| Compound | Symmetry | Case | Theory | Remark | Result | measured |
|---|---|---|---|---|---|---|
| ordered W0.5Mo0.5STe | P-6m2 | P substituting for S (P(S)), 1 in 8 | PBE | - | computed maximum bandgap in the neighbourhood of the Fermi energy 0.239 eV; computed HOMO-LUMO energy gap ΔEHL 0.000 eV | - |
| ordered Mg0.5Zn0.5O | P-4m2 | Au substituting for Mg (Au(Mg)), 12.5% Au | WC | - | computed maximum bandgap in the neighbourhood of the Fermi energy 0.952 eV; computed HOMO-LUMO energy gap ΔEHL 0.125 eV | Mg0.5Zn0.5O (alloy): band gap = 4.5 eV (film) |
| ordered W0.5Mo0.5Se2 | Pmmn | neutral Mo interstitial (Mo(i)), 24-atom cell | vdW-DF2 | - | computed maximum bandgap in the neighbourhood of the Fermi energy 0.259 eV; computed HOMO-LUMO energy gap ΔEHL 0.000 eV | W0.5Mo0.5Se2 (monolayer, P63/mmc): optical gap = 1.57 eV (monolayer, 300 K, photoluminescence) |
| ordered ZrGe0.5Si0.5O4 | I-4 | neutral Si interstitial (Si(i)), 24-atom cell | HSE06@PBE | - | computed maximum bandgap in the neighbourhood of the Fermi energy 2.475 eV; computed HOMO-LUMO energy gap ΔEHL 2.475 eV | - |
| lanthanum yttrium oxide (LaYO3) | P3m1 | neutral O vacancy (V(O)) (12-fold site), 30-atom cell | HSE06@PBE | - | computed maximum bandgap in the neighbourhood of the Fermi energy 3.662 eV; computed HOMO-LUMO energy gap ΔEHL 1.705 eV | - |
| ordered LiZn0.5Cd0.5P | P-4m2 | - | rSCAN | - | computed maximum bandgap in the neighbourhood of the Fermi energy 1.481 eV; computed HOMO-LUMO energy gap ΔEHL 1.481 eV | - |
| Ba2SnTiO6 | Fm-3m | - | PBEsol | - | computed maximum bandgap in the neighbourhood of the Fermi energy 2.873 eV; computed HOMO-LUMO energy gap ΔEHL 2.873 eV | - |
| selenium (Se) | P3_121 | under -1% of biaxial strain in the (0001) plane | PBEsol | - | computed maximum bandgap in the neighbourhood of the Fermi energy 0.312 eV; computed HOMO-LUMO energy gap ΔEHL 0.312 eV | unstrained Se (hexagonal (grey, metallic), P3121): band gap = 1.79 eV (300 K) |
| WO3 | P-421m | N substituting for O (next to 1 W), 8.33% N | PBE | doubtful | computed maximum bandgap in the neighbourhood of the Fermi energy 0.537 eV | undoped WO3 (phase not stated): band gap = 2.6 eV (direct) |
| tetragonal sodium borohydride | P4_2/nmc | neutral Na vacancy (V(Na)), 24-atom cell | PBE0@PBE | - | computed maximum bandgap in the neighbourhood of the Fermi energy 3.846 eV; computed HOMO-LUMO energy gap ΔEHL 2.862 eV; total spin moment per cell 1 μ_B; largest local spin magnetic moment μ_spin 0.075 μ_B | - |
| In2AlAs3 | Cm | - | HSE06 | - | computed maximum bandgap in the neighbourhood of the Fermi energy 0.977 eV; computed HOMO-LUMO energy gap ΔEHL 0.977 eV | - |
| pyrochlore yttrium pyrogermanate | Fd-3m | Bi substituting for Ge (Bi(Ge)), 1 in 8 | PBE | - | computed maximum bandgap in the neighbourhood of the Fermi energy 1.388 eV; computed HOMO-LUMO energy gap ΔEHL 0.000 eV | - |
| wurtzite CdO | P63mc | neutral O vacancy, 36-atom cell | HSE06 | - | computed maximum bandgap in the neighbourhood of the Fermi energy 2.195 eV; computed HOMO-LUMO energy gap ΔEHL 2.195 eV | undoped CdO (rocksalt, Fm-3m): band gap = 0.84 eV (300 K, indirect) |
| ordered W0.25Mo0.75SeTe | P3m1 | - | LDA | - | computed maximum bandgap in the neighbourhood of the Fermi energy 0.388 eV; computed HOMO-LUMO energy gap ΔEHL 0.388 eV | - |
| Li2BiAsO6 | R3 | - | PBE | - | computed maximum bandgap in the neighbourhood of the Fermi energy 1.782 eV; computed HOMO-LUMO energy gap ΔEHL 1.758 eV | - |
| BaZrO3 | I4/mcm | Cl substituting for O (site 1 of 2), 8.33% Cl | AM05 | - | computed maximum bandgap in the neighbourhood of the Fermi energy 2.751 eV; computed HOMO-LUMO energy gap ΔEHL 0.000 eV | undoped BaZrO3 (cubic perovskite, Pm-3m): band gap = 5.3 eV |
| ordered Sn0.125Si0.875 | I-42m | P substituting for Si (P(Si)) (site 1 of 3), 1 in 28 | mBJ | - | computed maximum bandgap in the neighbourhood of the Fermi energy 0.922 eV; computed HOMO-LUMO energy gap ΔEHL 0.000 eV | - |
| ordered Ta0.75Nb0.25NO | Cm | - | HSE06@PBE | - | computed maximum bandgap in the neighbourhood of the Fermi energy 3.394 eV; computed HOMO-LUMO energy gap ΔEHL 3.394 eV | - |
| CdHgZnS3 | Cm | Se substituting for S (Se(S)) (next to 3 Cd and 1 Hg), 1 in 18 | r2SCAN+D3(BJ)-ATM | - | computed maximum bandgap in the neighbourhood of the Fermi energy 1.085 eV; computed HOMO-LUMO energy gap ΔEHL 1.085 eV | - |
| Ba2LaSbO6 | R-3 | neutral Sb antisite on the La site (Sb(La)), 40-atom cell | PBEsol | - | computed maximum bandgap in the neighbourhood of the Fermi energy 2.397 eV; computed HOMO-LUMO energy gap ΔEHL 2.397 eV | - |
| Sn4S7Se | R3m | P substituting for S (site 2 of 3), 1 in 14 | TPSS | - | computed maximum bandgap in the neighbourhood of the Fermi energy 0.520 eV; computed HOMO-LUMO energy gap ΔEHL 0.000 eV | - |
| TiSi2O6 | C2 | - | HSE06+D3(BJ)-ATM | - | computed maximum bandgap in the neighbourhood of the Fermi energy 6.126 eV; computed HOMO-LUMO energy gap ΔEHL 6.126 eV | - |
| ordered Ge0.25Si0.75O2 | Cmmm | neutral Ge antisite on the Si site (Ge(Si)) (site 2 of 2), 24-atom cell | LDA | - | computed maximum bandgap in the neighbourhood of the Fermi energy 3.941 eV; computed HOMO-LUMO energy gap ΔEHL 3.941 eV | - |
| Lu2TaNbO8 | P2 | neutral Lu vacancy (site 2 of 2), 24-atom cell | HSE06@PBE | - | computed maximum bandgap in the neighbourhood of the Fermi energy 3.280 eV; computed HOMO-LUMO energy gap ΔEHL 1.430 eV; total spin moment per cell 3 μ_B; largest local spin magnetic moment μ_spin 0.310 μ_B | - |
| cubic boron arsenide | - | neutral B vacancy (V(B)), 54-atom cell | HSE06 | - | computed maximum bandgap in the neighbourhood of the Fermi energy 0.588 eV; computed HOMO-LUMO energy gap ΔEHL 0.499 eV; largest local spin magnetic moment μ_spin 0.274 μ_B | undoped BAs (cubic (zinc blende), F-43m): band gap = 1.82 eV (single crystal, 300 K, UV-visible absorption) |
| BiSbS3 | Cm | neutral S vacancy (next to 2 Sb), 30-atom cell | LDA | - | computed maximum bandgap in the neighbourhood of the Fermi energy 0.246 eV; computed HOMO-LUMO energy gap ΔEHL 0.194 eV | - |
| Al7PAs6 | Cm | Ge substituting for Al (site 1 of 4), 1 in 14 | r2SCAN | - | computed maximum bandgap in the neighbourhood of the Fermi energy 1.129 eV; computed HOMO-LUMO energy gap ΔEHL 0.000 eV | - |
| ordered LiTa0.5Nb0.5O3 | R3 | - | PW91 | - | computed maximum bandgap in the neighbourhood of the Fermi energy 3.442 eV; computed HOMO-LUMO energy gap ΔEHL 3.442 eV | - |
| SnPb4S3Te2 | Cm | neutral Pb vacancy (site 1 of 4), 30-atom cell | PBE0@PBE | doubtful | computed maximum bandgap in the neighbourhood of the Fermi energy 0.926 eV | - |
| perovskite KZnF3 | Pm-3m | neutral F interstitial, 35-atom cell | r2SCAN | - | computed maximum bandgap in the neighbourhood of the Fermi energy 4.908 eV; computed HOMO-LUMO energy gap ΔEHL 0.000 eV | - |
| KMgScN2 | P-4m2 | neutral Mg vacancy, 40-atom cell | r2SCANh | - | computed maximum bandgap in the neighbourhood of the Fermi energy 1.457 eV; computed HOMO-LUMO energy gap ΔEHL 0.000 eV; total spin moment per cell 2 μ_B; largest local spin magnetic moment μ_spin 0.333 μ_B | - |
| MgHgS2 | R3m | Cl substituting for S (next to 1 Hg and 3 Mg), 1 in 14 | LDA | - | computed maximum bandgap in the neighbourhood of the Fermi energy 0.588 eV; computed HOMO-LUMO energy gap ΔEHL 0.000 eV | - |